Computed values

| crystal | space group | expt. | method | average volume per atom [Å³/atom] |
|---|---|---|---|---|
| intermetallic Ni4CuSn | C2/m | - | DFT-PBEsol | 12 |
| ordered Hg0.25Zn0.75S | P3m1 | - | Stillinger-Weber (force field) | 21 |
| Cu4In3Bi | Pmm2 | - | DFT (r2SCAN) | 19 |
| Cd1 S1 Se1 Zn1 | Pmn21 | - | DFT (r2SCAN) | 24 |
| intermetallic Zr3RuLiZn | I4/mmm | - | DFT-PBEsol | 18 |
| Al1 In1 S1 Se1 | Pnma | - | r²SCAN+rVV10 | 25 |
| γ-ZrH | P42/mmc | volume = 13.01 Å³/atom (diffraction) | DFT-PBEsol | 13 |
| Mg1 Se2 Si1 Te2 Tl2 | C2 | - | DFT-PBEsol | 28 |
| Na4MoN2O2 | P-1 | - | PET-MAD-S 1.6 (machine-learned potential) | 15 |
| Pb4 S1 Se2 Sn4 Te5 | C2/m | - | hybrid DFT (HSE06) | 31 |
| Ge2 Ni7 Si1 | I4/mmm | - | DFT (r2SCAN) | 12 |
| intermetallic MnFe2CoNi2 | P4/mmm | - | MEAM (force field) | 12 |
| intermetallic BaPd2Ga | R-3m | - | DFT-PBEsol | 23 |
| intermetallic LiZrCu2Au2 | Imm2 | - | MS0 | 16 |
| Hg1 Mg2 S2 Te1 | P3m1 | - | DFT (r2SCAN) | 27 |
| Cd2 Cu1 Ga1 S3 Te1 | Cm | - | DFT (r2SCAN) | 24 |
| LaTl5Te4 (lanthanum thallium telluride) | C2/m | - | DFT-PBEsol | 36 |
| C2 Hf1 Si1 Zr3 | Cmcm | - | DFT-PBEsol | 16 |
| intermetallic Y6Au5Sn | Cmmm | - | DFT (r2SCAN) | 24 |
| Rb2AgCl7 | C2/m | - | DFT-PBEsol | 29 |
| intermetallic BaCuGa2 | Cmcm | - | MACE-MPA-0 (machine-learned potential) | 23 |
| L21 YAu2In | - | volume = 20.58 Å³/atom (diffraction) | SevenNet-l3i5 (machine-learned potential) | 22 |
| Zn5CdSnO8 (zinc cadmium tin oxide) | Immm | - | SevenNet-l3i5 (machine-learned potential) | 12 |
| Ge1 Pt2 Si2 | P21/m | - | DFT-PBEsol | 17 |
| A15 V3Sn | - | volume = 15.23 Å³/atom (diffraction) | hybrid DFT (HSE06) | 15 |
| Ta2NbMoCo2 | Fmm2 | - | r²SCAN+rVV10 | 15 |
| intermetallic BaSr8MgLa2 | Imm2 | - | DFT-PBEsol | 46 |
| Ba3 Hg1 Mg3 N3 Sr3 Zn2 | Pmmm | - | BEEF-vdW | 27 |
| Mn3C2 (manganese carbide) | R-3c | - | DFT (r2SCAN) | 10 |
| HfPd2O6 (hafnium palladium oxide) | P-31m | - | DFT (r2SCAN) | 11 |
| La4 O2 Pd1 Se1 | P2/m | - | MACE-MPA-0 (machine-learned potential) | 22 |
| intermetallic Mg4HfAg5 | P4/mmm | - | DFT (r2SCAN) | 18 |